Simulation summary

Within PET-MAD-S 1.6 (machine-learned potential), GaPd2Sb [Pmn21, no. 31] is found to have a bulk modulus of 107 GPa. InBNSb [R3m, no. 160] was studied in SevenNet-0 (machine-learned potential) (remark: doubtful: it relaxed to a cell whose proportions differ from the given one's by over 8%), where its bulk modulus equals 59 GPa. Within DFT-PBE, Y2GaInN4 [P-42m, no. 111] is found to have a bulk modulus of 119 GPa. GaAl2As2Sb [Imm2] was studied in MACE-MPA-0+D3(BJ) (machine-learned potential), where its bulk modulus equals 73 GPa. Within DFT-PBEsol, body-centered cubic Li (body-centred cubic before optimization) is found to have a bulk modulus of 14 GPa. Experimentally, it has a bulk modulus of 11.6 GPa (bcc, 298 K). Ag [Fm-3m] was studied in DFT-PBEsol, where its bulk modulus equals 119 GPa. In experiments on it, the bulk modulus is 103.6 GPa (fcc, 298 K). Within GFN1-xTB (tight binding), Ga3PAs2 [P3m1] is found to have a bulk modulus of 61 GPa. PbCo6Sb [P4/mmm, no. 123] was studied in MACE-MPA-0 (machine-learned potential), where its bulk modulus equals 162 GPa. Within PET-MAD-S 1.6 (machine-learned potential), In6N5P [Cm, no. 8] is found to have a bulk modulus of 119 GPa. Within PET-MAD-S 1.6 (machine-learned potential), NaCl-type SnSe (lattice fixed to that of PbSe) is found to have a bulk modulus of 36 GPa. Experiment gives unstrained SnSe (Pnma) a bulk modulus of 31 GPa (isothermal). MoZrSi2 [Pmmm, no. 47] was studied in PET-OMAD-S (machine-learned potential), where its bulk modulus equals 161 GPa. BeMgSe2 [R-3m, no. 166] was studied in DFT-PBEsol, where its bulk modulus equals 78 GPa.